DFT results

CdSiP2 chalcopyrite | evGW0 from r2SCAN | lowest direct quasiparticle bandgap at the evGW₀ level 2.19 eV [experimental value: smallest direct gap 2.75 eV (chalcopyrite, 300 K, electroreflectance)]
MgAg2SiSeS3 in Cm, No. 8 | evGW0 from r2SCAN | lowest direct quasiparticle bandgap at the evGW₀ level 2.92 eV
lithium niobite (NbLiO2) | evGW0 from r2SCAN | lowest direct quasiparticle bandgap at the evGW₀ level 2.54 eV
ordered In0.5Al0.5N in Pmc21, No. 26 | evGW0 from r2SCAN | lowest direct quasiparticle bandgap at the evGW₀ level 3.02 eV [experimental value: In0.5Al0.5N (alloy, wurtzite, P63mc): optical gap 2.56 eV (film, sputtered on sapphire, degenerate n-type 10^20-10^21 cm-3, Burstein-Moss shifted)]
PdMgF6 in R-3, No. 148 | evGW0 from r2SCAN | lowest direct quasiparticle bandgap at the evGW₀ level 6.48 eV
TaGaSr2O6 in I4/m, No. 87 | evGW0 from r2SCAN | lowest direct quasiparticle bandgap at the evGW₀ level 6.63 eV
ordered Mg0.8Zn0.2O in C2/m, No. 12 | evGW0 from r2SCAN | lowest direct quasiparticle bandgap at the evGW₀ level 7.35 eV
CoSi3P3 in P21 | evGW0 from r2SCAN | lowest direct quasiparticle bandgap at the evGW₀ level 1.75 eV [experimental value: smallest direct gap 1.63 eV (powder, diffuse reflectance)]